Formula & Space group & Case & Method & Remark & Result & experiment \\
\hline
hexagonal ordered Mg2PdGa0.5Al0.5 & P-6m2 & - & LDA+SOC & - & electronic density of states near the Fermi level (within about 0.2 eV) 0.321 states/eV per atom & - \\
C38-type AlMnGe & - & -0.5% uniaxial strain along [100] & rev-vdW-DF2+SOC & - & net magnetization 0.6 Bohr magnetons per atom & unstrained AlMnGe (Cu2Sb type, P4/nmm): saturation moment per atom = 0.567 μB \\
tetragonal AlKSe2 & I4/mcm & - & optPBE-vdW & without LO-TO splitting & highest optical phonon frequency at Γ 388 cm-1 & - \\
tetragonal ZnPb4S5 & I4 & - & HSE06 hybrid DFT & - & V/N 25 Å³ per atom & - \\
tetragonal F & I4/m & - & HSE06+D3 & - & calculated density 1.794 g/cm3; mean nearest-neighbor separation 1.390 angstrom & F2 (solid): density = 1.9 g/cm³ \\
cubic Zn7Ta & Fm-3m & +3% uniaxial strain along [111] & r2SCAN meta-GGA & - & electronic density of states near the Fermi level (within about 0.2 eV) 0.257 states/eV per atom; uniaxial normal stress (compression negative) 4.368 GPa & - \\
ZrTa3C2 & C2/m & - & DFT (PBEsol) & - & theoretical bandgap 0.0 eV & - \\
Ag2CdSiSSe3 & Cm & - & r2SCAN meta-GGA & - & theoretical smallest direct gap 1.000 eV & - \\
V11Mo & Immm & - & DFT (PBEsol) & - & theoretical bandgap 0.0 eV & - \\
rhombohedral RuLiSe3 & R-3 & - & r2SCAN meta-GGA & - & calculated density 5.784 g/cm3; mean nearest-neighbor separation 2.490 angstrom; unit-cell edge length a 6.604 angstrom; unit-cell parameter c 15.73 angstrom; average of the 5 shortest interatomic distances from the Se site 2.683 angstrom & - \\
Sc5SeS4 & R-3m & - & MS-PBEl & - & V/N 19 Å³ per atom & - \\
rhombohedral CeNF & R-3m & - & DFT (PBEsol) & doubtful & effective mass of electrons 5.83 mₑ & - \\
cubic Cs2PoI6 & Fm-3m & +1.5% biaxial strain in the (110) plane & PET-MAD-S 1.6 (machine-learned potential) & - & energy difference ΔE with respect to the unstrained lattice 1.442 meV per atom; ⟨σ∥⟩ (tension positive) 0.317 GPa & - \\
trigonal ScKSe2 & P3m1 & - & HSE06 hybrid DFT & doubtful & hole effective mass (harmonic mean over directions) 0.448 mₑ & - \\
hexagonal PbInSb & P63mc & - & AM05 & - & theoretical bandgap 0.0 eV & - \\
β-Mg2P2O7 & C2/m & - & MACE-MPA-0 (machine-learned potential) & - & V/N 11 Å³ per atom & volume = 10.69 Å³/atom (diffraction) \\
CoNi3Ge2 & P4mm & +2.4% biaxial strain in the (001) plane, other dimensions held & PET-OMat-S (machine-learned potential) & - & energy difference ΔE with respect to the unstrained lattice 14.86 meV per atom; ⟨σ∥⟩ (tension positive) 7.579 GPa & - \\
tetragonal ordered Ta0.8Nb0.2W & P4/mmm & - & DFT (PBEsol) & - & lowest zone-centre optic mode frequency (negative when imaginary) 42.04 cm-1 & - \\
monoclinic CdCu2SiSSe3 & Cm & - & TASK & - & theoretical bandgap 1.5 eV & - \\
Ba2SrSn3O9 & Cmmm & - & SevenNet-0 (machine-learned potential) & - & V/N 14 Å³ per atom & - \\
rhombohedral Pb3GeSe4 & R-3m & - & HSE06 hybrid DFT & - & theoretical smallest direct gap 0.613 eV & - \\
GaAl4B3As8 & Cm & - & DFT (PBEsol) & - & effective mass of electrons 0.14 mₑ & - \\
Ca3Fe2O5Br2 & I4/mmm & -3% biaxial strain in the (001) plane & r2SCAN+D3(BJ) & - & out-of-plane strain normal to (001) 3.201 % & - \\
tetragonal PdNbTa & P4/nmm & -4.5% biaxial strain in the (001) plane & r2SCAN meta-GGA & - & out-of-plane strain normal to (001) 5.963 % & - \\